{"compound": "C4H3N3", "space_group": "Pc, #7", "system": "uniaxial [001] strain of +1.5%", "method": "LDA", "volume [Å3/atom]": 9.7, "experimental value": "unstrained C4H3N3 (Pc): volume = 10.74 Å³/atom (158 K, diffraction)"}